DFT results

Y₃BiO₄SeS in Amm2; MACE-MPA-0 (machine-learned potential); mean atomic volume 18 Å³ per atom
Zr₂AlP in Pmn2₁; PET-MAD-S 1.6 (machine-learned potential); mean atomic volume 18 Å³ per atom
Ba₂ZnAsBi in Ima2; DFT-PBE; mean atomic volume 35 Å³ per atom
Cd₂Zn₃S₅ in R3m; DFT-PBE; mean atomic volume 22 Å³ per atom
D03 TaW₃; DFT-PBEsol; mean atomic volume 16 Å³ per atom
CuPt-ordered Ga₂AsSb; PET-OMat-S (machine-learned potential); mean atomic volume 27 Å³ per atom
Ti3Ni3O8 in R-3m; CHGNet 0.3.0 (machine-learned potential); mean atomic volume 11 Å³ per atom
In₂Ga₃AlAsP₅ in P1; PET-MAD-S 1.6+D3(BJ) (machine-learned potential); mean atomic volume 22 Å³ per atom
Pt₂Cd₃Ga in Pn-3m; DFT-PBEsol; mean atomic volume 20 Å³ per atom
Ga₄C in R-3m; SevenNet-l3i5 (machine-learned potential); mean atomic volume 20 Å³ per atom
rock-salt ScN; MACE-MPA-0 (machine-learned potential); mean atomic volume 12 Å³ per atom [expt.: volume = 10.94 Å³/atom (diffraction)]
In₂AlGaP₂As₂ in Fmm2; DFT-PBEsol; mean atomic volume 24 Å³ per atom
SiGe3 in P-4m2; PET-OMAD-S (machine-learned potential); mean atomic volume 22 Å³ per atom
Y₂HfO₅ in Cmcm; DFT-PBE; mean atomic volume 16 Å³ per atom
Ba3Al3SiGe2 in R32; PET-OMat-S (machine-learned potential); mean atomic volume 29 Å³ per atom
Cd6SeS5 in P31m; PET-OMAD-S (machine-learned potential); mean atomic volume 25 Å³ per atom